Computed values

DFT-LDA run on Na2Ba6TaBiO12 (R-3, No. 148) finished: mean atomic volume = 16 Å^3/atom
WC run on ordered Sr0.5Ba0.5ZrO3 (I-42m, No. 121) finished: mean atomic volume = 14 Å^3/atom
GGA-PBEsol run on Mg6SeTe5 (Cmmm, No. 65), ε_biax = +0.8% in the (001) plane finished: mean atomic volume = 25 Å^3/atom
GGA-PBEsol run on HfZr2N3 (I4/mmm, No. 139) finished: mean atomic volume = 12 Å^3/atom
GFN1-xTB (tight binding) run on GeSi4C5 (R3m), +3% biaxial strain in the (0001) plane finished: mean atomic volume = 12 Å^3/atom
r²SCAN run on Ti6CN5 (C2/m), +0.75% biaxial strain in the (100) plane finished: mean atomic volume = 10 Å^3/atom
GGA-PBE run on Co2Si (P63/mmc) finished: mean atomic volume = 11 Å^3/atom; vs lab value: Co2Si (Pnma): volume = 10.89 Å³/atom (diffraction)
r2SCAN+D3(BJ)-ATM run on ordered Sr0.5Ca0.5Zr0.5Ti0.5O3 (P-42c, No. 112) finished: mean atomic volume = 12 Å^3/atom
EAM (force field) run on B11 ZrAg (P4/nmm) (remark: doubtful: it relaxed to a cell whose proportions differ from the given one's by over 8%) finished: mean atomic volume = 20 Å^3/atom; vs lab value: volume = 19.85 Å³/atom (diffraction)
PET-MAD-S 1.6 (machine-learned potential) run on HfTi2Nb2N5 (R3m, No. 160) finished: mean atomic volume = 10 Å^3/atom
SevenNet-0 (machine-learned potential) run on TiSi2O6 (C2, No. 5) finished: mean atomic volume = 16 Å^3/atom
PET-OMat-S (machine-learned potential) run on Heusler TaRu2Al (Fm-3m, No. 225) finished: mean atomic volume = 15 Å^3/atom
r²SCAN run on Sb2Sn2O7 (Fd-3m, No. 227) finished: mean atomic volume = 13 Å^3/atom
GGA-PBEsol run on PtAg2H2 (Immm), +0.75% uniaxial strain along [010] finished: mean atomic volume = 11 Å^3/atom
GGA-PBEsol run on Ta3As5 (Pmmm, No. 47), at 8 GPa finished: mean atomic volume = 16 Å^3/atom
r²SCAN run on ordered W0.25Mo0.75C (P63/mmc, No. 194), ε_biax = -1.2% in the (0001) plane finished: mean atomic volume = 10 Å^3/atom
GGA-PBE run on Hf2CN (P4/mmm, No. 123), ε_biax = +3% in the (100) plane finished: mean atomic volume = 13 Å^3/atom
GGA-PBEsol run on LiInSn2O6 (Pmm2), -1% biaxial strain in the (001) plane finished: mean atomic volume = 14 Å^3/atom
PET-OMAD-S (machine-learned potential) run on BiS (Fm-3m, No. 225) finished: mean atomic volume = 25 Å^3/atom
GGA-PBE run on NiHgPb4 (I422, No. 97) finished: mean atomic volume = 26 Å^3/atom
PET-MAD-S 1.6 (machine-learned potential) run on CdZnSSe (Pmm2) finished: mean atomic volume = 24 Å^3/atom
r²SCAN run on ordered SnS0.5Se0.5 (P4/mmm, No. 123), [100] axis strained uniaxially by -1.6% finished: mean atomic volume = 26 Å^3/atom
CHGNet 0.3.0 (machine-learned potential) run on alpha′-Ag3In (Pm-3m) finished: mean atomic volume = 19 Å^3/atom; vs lab value: volume = 17.79 Å³/atom (diffraction)
GGA-PBEsol run on ordered Sc0.4In0.2Al0.4N (Immm, No. 71), at 6 GPa finished: mean atomic volume = 10 Å^3/atom
DFT-LDA run on Ca2ScVO6 (I4/m, No. 87), ε_biax = +1% in the (001) plane finished: mean atomic volume = 11 Å^3/atom
PET-OMAD-S (machine-learned potential) run on MoRe (Cmm2, No. 35), at 6 GPa finished: mean atomic volume = 15 Å^3/atom
MACE-MPA-0 (machine-learned potential) run on InGaAlN3 (Imm2, No. 44) finished: mean atomic volume = 10 Å^3/atom
GGA-PBEsol run on Bi2O2Se (I4/mmm, No. 139), ε_biax = +1.2% in the (110) plane finished: mean atomic volume = 19 Å^3/atom; vs lab value: unstrained Bi2O2Se (I4/mmm): volume = 18.49 Å³/atom (diffraction)
vdW-DF2 run on Ti2HfCN2 (P3m1), +2% biaxial strain in the (0001) plane finished: mean atomic volume = 12 Å^3/atom
GGA-PBE run on Pt6TiSi2 (P-6, No. 174) finished: mean atomic volume = 15 Å^3/atom
MACE-MPA-0 (machine-learned potential) run on rock salt NaBr finished: mean atomic volume = 28 Å^3/atom; vs lab value: volume = 26.65 Å³/atom (305 K, diffraction)
PET-OMat-S (machine-learned potential) run on alpha′-NaV2O5, at 6 GPa finished: mean atomic volume = 11 Å^3/atom; vs lab value: NaV2O5 (Pmmn) at ambient pressure: volume = 12.25 Å³/atom (295 K, diffraction)